{"formula": "Au5Cu", "sg": "P4/mmm", "xc": "MS-PBEl", "volume [A^3/atom]": 16.1}
{"formula": "AgCu2SbTe4", "sg": "I-42m", "case": "biaxial ε∥ = +1.5%, (110) plane", "xc": "DFT (PBEsol)", "volume [A^3/atom]": 29.1}
{"formula": "HfN2O6F2", "sg": "P-3m1", "xc": "rVV10", "volume [A^3/atom]": 11.8}
{"formula": "WMo2", "sg": "Fmmm", "xc": "HSEsol+SOC", "volume [A^3/atom]": 15.3}
{"formula": "δ1-MoN", "experiment": "MoN (P63mc): volume 10.01 Å³/atom (diffraction)", "xc": "DFT (PBEsol)", "volume [A^3/atom]": 9.9}
{"formula": "Cu3AsTe2Se2", "sg": "C2", "case": "uniaxial [001] strain of +2%", "xc": "SevenNet-l3i5 (machine-learned potential)", "volume [A^3/atom]": 24.6}
{"formula": "SiC", "sg": "P3m1", "case": "uniaxial [11-20] strain of -3%", "experiment": "unstrained SiC (24-layer polytype, R3m): volume 10.37 Å³/atom (diffraction)", "xc": "HSE06 hybrid DFT", "volume [A^3/atom]": 10.1}
{"formula": "ZrRhAl2", "sg": "Cmcm", "xc": "DFT (PBEsol)", "volume [A^3/atom]": 16.6}
{"formula": "SrNiPtZn2", "sg": "Cmcm", "xc": "HSE06 hybrid DFT", "volume [A^3/atom]": 18.9}
{"formula": "ordered ZnGeP1.5As0.5", "sg": "C2", "xc": "r2SCAN meta-GGA", "volume [A^3/atom]": 20.5}
{"formula": "La3CuSnSe7", "sg": "P63", "xc": "r²SCAN+rVV10", "volume [A^3/atom]": 26.2}
{"formula": "Ti3Mo2Pt", "sg": "P4/mmm", "case": "under an applied pressure of 2 GPa", "xc": "DFT (PBEsol)", "volume [A^3/atom]": 15.1}
{"formula": "ordered Ga0.4Al0.6P", "sg": "R3m", "case": "under an applied pressure of 2 GPa", "xc": "DFT (PBEsol)", "volume [A^3/atom]": 19.9}
{"formula": "KICl2", "sg": "P63/mmc", "experiment": "KICl2 (P21/c): volume 33.47 Å³/atom (diffraction)", "xc": "DFT (PBEsol)", "volume [A^3/atom]": 41.2}
{"formula": "HfCr2N", "sg": "P4/nmm", "xc": "DFT (PBEsol)", "volume [A^3/atom]": 11.6}
{"formula": "LaPdZn2Si", "sg": "Imm2", "xc": "DFT (PBEsol)", "volume [A^3/atom]": 18.3}
{"formula": "ordered SnSi1.5Ge0.5C2", "sg": "R3m", "case": "under an applied pressure of 1.5 GPa", "xc": "r2SCAN meta-GGA", "volume [A^3/atom]": 14.3}
{"formula": "GaAlB3N5", "sg": "R3m", "xc": "BLYP+D3", "volume [A^3/atom]": 8.1}
{"formula": "SrMg4Sc", "sg": "F-43m", "case": "+0.8% uniaxial strain along [110]", "xc": "r2SCAN meta-GGA", "volume [A^3/atom]": 27.1}
{"formula": "CaAg2Te2", "sg": "P-3m1", "xc": "r²SCANh", "volume [A^3/atom]": 27.6}
{"formula": "MgCd2Sn2Se5", "sg": "R3m", "xc": "r2SCAN meta-GGA", "volume [A^3/atom]": 24.2}
{"formula": "Ag2InGaSeTe3", "sg": "P1", "xc": "PET-OMAD-S (machine-learned potential)", "volume [A^3/atom]": 30.0}
{"formula": "BaIr2Cu", "sg": "R3m", "case": "biaxial ε∥ = -3.6%, (0001) plane", "xc": "HSE12s+SOC", "volume [A^3/atom]": 21.4}
{"formula": "ScInAl2N4", "sg": "I-4", "xc": "PET-OMAD-S (machine-learned potential)", "volume [A^3/atom]": 12.5}
{"formula": "SrS2", "sg": "Immm", "xc": "HSE06 hybrid DFT", "volume [A^3/atom]": 26.7}
{"formula": "Sn2HfO4", "sg": "P42/mbc", "xc": "r2SCAN meta-GGA", "volume [A^3/atom]": 17.2}
{"formula": "Ta2GeP", "sg": "Pc", "xc": "DFT-LDA", "volume [A^3/atom]": 16.1}
{"formula": "PtAlGe", "sg": "F-43m", "xc": "PBEsol+SOC", "volume [A^3/atom]": 17.2}
{"formula": "Cs2SbOF5", "sg": "I4mm", "xc": "SevenNet-l3i5 (machine-learned potential)", "volume [A^3/atom]": 23.2}
{"formula": "AgPt2Ga", "sg": "I4/mmm", "xc": "PET-OMat-S (machine-learned potential)", "volume [A^3/atom]": 15.8}
{"formula": "Ta5Ru", "sg": "Cmmm", "case": "+4.5% uniaxial strain along [100]", "xc": "HISS", "volume [A^3/atom]": 17.4}
{"formula": "Mg2CdSc6In3", "sg": "C2/m", "case": "+1.2% biaxial strain in the (100) plane", "xc": "DFT (PBEsol)", "volume [A^3/atom]": 21.9}